sodium thallium iron oxide (Na<sub>3</sub>Tl<sub>3</sub>FeO<sub>8</sub>) [C2/m]
functional: r2SCAN
volume: 13.7 Å^3/atom

intermetallic Ca<sub>6</sub>Ag<sub>3</sub>Zn [P2<sub>1</sub>/m]
functional: r2SCAN
volume: 30.5 Å^3/atom

K2TaF6 [P42/mnm]
functional: r2SCAN
volume: 19.2 Å^3/atom

Rb6CdF8 [Fm-3m]
functional: r2SCAN
volume: 22.8 Å^3/atom

sodium calcium neptunium selenide (Na<sub>3</sub>Ca<sub>2</sub>NpSe<sub>6</sub>) [C2/m]
functional: r2SCAN+rVV10
volume: 25.5 Å^3/atom

scandium iridium arsenide (ScIrAs) [P-62m]
functional: r2SCAN
volume: 16.4 Å^3/atom

potassium sodium zinc fluoride (K<sub>3</sub>Na<sub>3</sub>ZnF<sub>8</sub>) [R-3m]
functional: r2SCAN
volume: 15.6 Å^3/atom

C<sub>5</sub>H<sub>9</sub>FN<sub>2</sub>O<sub>3</sub> [P2<sub>1</sub>2<sub>1</sub>2<sub>1</sub>]
functional: r2SCAN+rVV10
volume: 9.0 Å^3/atom
expt.: volume 9.20 Å³/atom (143 K, diffraction)

Ti2Rh2Au [P4/mbm]
functional: r2SCAN
volume: 15.6 Å^3/atom

titanium nickel antimonide (Ti<sub>6</sub>NiSb<sub>2</sub>) [P-62m]
functional: r2SCAN
volume: 17.5 Å^3/atom

intermetallic Sr<sub>2</sub>Ag<sub>9</sub>Zn<sub>6</sub> [P6/mmm]
functional: r2SCAN
volume: 21.0 Å^3/atom

La4Co7Ge6 [Im-3m]
functional: r2SCAN
volume: 18.0 Å^3/atom

Na2Pd2PaS4 [C2/m]
functional: r2SCAN
volume: 20.5 Å^3/atom

intermetallic TiV<sub>5</sub>Mn<sub>4</sub> [P4/mmm]
functional: r2SCAN
volume: 13.7 Å^3/atom

N2H3I3 [P21/m]
functional: r2SCAN+rVV10
volume: 20.3 Å^3/atom

francium samarium oxide (FrSmO<sub>2</sub>) [R-3m]
functional: r2SCAN
volume: 20.3 Å^3/atom

LiAlB<sub>2</sub>O<sub>5</sub> [C2/c]
functional: r2SCAN
volume: 11.2 Å^3/atom

lanthanum palladium phosphide (LaPd<sub>2</sub>P<sub>2</sub>) [I4/mmm]
functional: r2SCAN
volume: 17.6 Å^3/atom

SrIr2Sb2 [P4/nmm]
functional: r2SCAN
volume: 22.1 Å^3/atom

Na2LiNp3S6 [C2/m]
functional: r2SCAN
volume: 23.4 Å^3/atom

intermetallic Ni<sub>6</sub>ZnGa [P4/mmm]
functional: r2SCAN
volume: 11.1 Å^3/atom

intermetallic La<sub>6</sub>Al<sub>2</sub>Sn [Immm]
functional: r2SCAN
volume: 33.2 Å^3/atom

C<sub>10</sub>H<sub>6</sub>F<sub>4</sub>I<sub>2</sub>N<sub>2</sub>S [P-1]
functional: r2SCAN+rVV10
volume: 13.1 Å^3/atom

hcp titanium
functional: r2SCAN
volume: 17.3 Å^3/atom
expt.: volume 17.64 Å³/atom (diffraction)

Cs2AgHCl6 [P42/mnm]
functional: r2SCAN+rVV10
volume: 27.7 Å^3/atom

C<sub>20</sub>H<sub>20</sub>N<sub>6</sub>NiO<sub>10</sub> [P-1]
functional: r2SCAN+rVV10
volume: 9.2 Å^3/atom

Nd<sub>2</sub>(XeF<sub>2</sub>)<sub>5</sub>(AsF<sub>6</sub>)<sub>6</sub> [C2/m]
functional: r2SCAN+rVV10
volume: 16.4 Å^3/atom

intermetallic Mg<sub>8</sub>Ir<sub>2</sub>Ag [C2/m]
functional: r2SCAN
volume: 18.3 Å^3/atom

C<sub>10</sub>H<sub>15</sub>ClCuN<sub>2</sub>O<sub>2</sub>S [P-1]
functional: r2SCAN+rVV10
volume: 9.4 Å^3/atom

Cs2KVI6 [No. 12]
functional: r2SCAN+U+rVV10
volume: 43.8 Å^3/atom

C<sub>14</sub>H<sub>18</sub>BrNO<sub>3</sub>S [P-1]
functional: r2SCAN+rVV10
volume: 9.2 Å^3/atom

SrAl<sub>2</sub>SiS<sub>6</sub> [C2/c]
functional: r2SCAN+rVV10
volume: 24.6 Å^3/atom